Simulation summary

Task: estimate the r²SCAN result for lithium tetraborate in C2.
Answer: volume 9.6 Å³ per atom
Experiment gives Li2B4O7 (I41cd) a volume of 8.85 Å³/atom (diffraction).

Q: What does r2SCAN+rVV10 give for BiOI in Cmcm?
A: The volume is 25.9 Å³ per atom.
When BiOI (P4/nmm) is measured, the volume is 24.34 Å³/atom (295 K, diffraction).